Calculations on B substituting for C in magnesium carbodiimide (space group P6_3/mmc, no. 194) (25% B-doped) with LDA (remark: doubtful) yield a M_tot per cell of 0.266 μ_B and a largest atomic spin magnetic moment of 0.152 μ_B. With HSE06, we obtain for K substituting for Sr in SrAu4In (space group F-43m) (25% K) a density of states within about 0.4 eV of the Fermi energy of 0.405 states/eV per atom. Calculations on a neutral Ba vacancy in barium cuprate (space group P4/mmm, no. 123) (32 atoms per supercell, pure elements as reference) with PBEsol yield an energy of formation of 7.45 eV. Calculations on As substituting for N in calcium magnesium nitride (space group P-3m1, no. 164) (1 of 18 replaced) with LAK yield a calculated largest spacing between adjacent energy levels near the Fermi level of 2.552 eV and a calculated E_gap (HOMO-LUMO) of 2.552 eV. In experiments on undoped CaMg2N2 (P-3m1), the band gap is 3.25 eV (powder, optical reflectance). With r2SCAN+D3(BJ), we obtain for Te substituting for Se (site 2 of 3) in HfPt2S3Se3 (space group P3m1, no. 156) (1 of 12 replaced) a lattice parameter a of 3.649 Å, a unit-cell parameter c of 16.52 Å, a mean dopant–neighbour distance over the 3 closest atoms of 2.856 Å and a relative change in volume per atom of 0.844 %. Calculations on a neutral Y-on-In antisite in Y3PtAu2In3 (space group P31m, no. 157) (supercell size: 27 atoms) with PBEsol yield a density of states within about 0.4 eV of the Fermi energy of 0.531 states/eV per atom. With rev-vdW-DF2, we obtain for Rh3Ga(100) (space group Pmmn, no. 59) (d_slab = 4.4 Å) (remark: doubtful) a density of states within about 0.2 eV of the Fermi energy of 1.147 states/eV per atom. Calculations on Hf2ZrNi2Pd2As4 (space group Fmm2) with HSE06 yield a calculated energy gap of 0.55 eV. With LDA, we obtain for the (001) surface of CsTlF2 (space group C2/m) (5.4 Å film) (remark: doubtful: it includes the strain energy of another functional's geometry) an E_surf of 0.24 J/m^2. Calculations on Ba2ScZrO6 (space group Fm-3m, no. 225) with TM yield a density of states within about 0.4 eV of the Fermi energy of 0.721 states/eV per atom. Calculations on Ta5Ni8(10-11) (space group R-3m, no. 166) (d_slab = 4.1 Å) with vdW-DF3-opt2 yield a density of states within about 0.2 eV of the Fermi energy of 1.240 states/eV per atom. With r²SCAN, we obtain for AuCu4(101) (space group I4/mmm, no. 139) (d_slab = 10.7 Å) a density of states within about 0.2 eV of the Fermi energy of 0.296 states/eV per atom. With PBEsol+DMFT, we obtain for MnNi2 (space group I4_1/amd, no. 141) a largest screened d-shell local moment in the paramagnetic phase of 3.365 μ_B and a largest instantaneous d-electron local moment of 3.561 μ_B. Calculations on MoRhCo2 (space group P3m1, no. 156) with PBEsol yield a density of states within about 0.2 eV of the Fermi energy of 1.145 states/eV per atom, a Fermi-surface average of vF of 3.106 10⁵ m/s, a spin polarization near the Fermi level of -18.86 %, a GH of 98.83 GPa, a polycrystalline Young's modulus (Hill) of 259.4 GPa and an elastic constant C11 of 359.7 GPa. With HISS+SOC, we obtain for the (10-10) surface of ThNiAl (space group P-62m) (12.0 Å film) a calculated energy gap of 0.00 eV. Calculations on Li substituting for Cu in HfCuSn (space group P31m, no. 157) (1 of 9 replaced) with r²SCAN yield a density of states within about 0.4 eV of the Fermi energy of 0.406 states/eV per atom.